Simulation summary

| crystal | symmetry | system | functional | remark | result | measured |
|---|---|---|---|---|---|---|
| niobium diselenide (NbSe<sub>2</sub>) | - | 2D form, isotropic in-plane strain of -0.75% | GFN1-xTB (tight binding) | - | density of states within about 0.2 eV of the Fermi level 1.618 states/eV per atom; energy relative to the unstrained cell 0.581 meV/atom; mean in-plane stress, positive in tension -0.341 N/m | - |
| CrNbS<sub>2</sub>O<sub>10</sub> | P4, #75 | - | SevenNet-0 (machine-learned potential) | - | shear modulus (Hill average) 45.93 GPa; Young's modulus (Hill average) 99.86 GPa; elastic constant C11 171.9 GPa; elastic constant C12 -22.50 GPa; elastic constant C13 5.91 GPa; elastic constant C33 64.60 GPa | - |
| orthorhombic germanium monoselenide | - | uniaxial [001] strain of +1.5% | hybrid DFT (HSE06) | - | theoretical band gap 1.41 eV | unstrained GeSe (Pnma): band gap = 1.2 eV (optical) |
| ordered Cu<sub>3</sub>Sn<sub>0.5</sub>Si<sub>0.5</sub> | Pmm2, #25 | - | DFT (PBE) | doubtful: it includes the strain energy of another functional's geometry | energy of formation 0.01 eV/atom | - |